In the lab, ZnCd2Se3 (alloy, P63mc) shows a thermal conductivity of 2.449 W/(m K) (295 K, photopyroelectric diffusivity and effusivity).
Q: What does Boltzmann equation in the hybrid HSE06 give for ZnCd₂Se₃ (space group Imm2)?
A: The fractional contribution of the wave-like channel to κph at T = 300 K (BTE, HSE06 force constants) is 1.46 %, the κL,max/κL,min at 300 K (HSE06, BTE) is 1.07, the phonon thermal conductivity κph in the direction where it is lowest, from the Boltzmann equation with HSE06 at 300 K is 6.39 W/m-K, the mean ratio of phonon linewidth to phonon frequency at 300 K from the Boltzmann equation with HSE06 force constants is 2.01 % and the HSE06 lattice thermal conductivity κ_lat at 300 K, averaged over x, y and z is 6.6 W/m-K.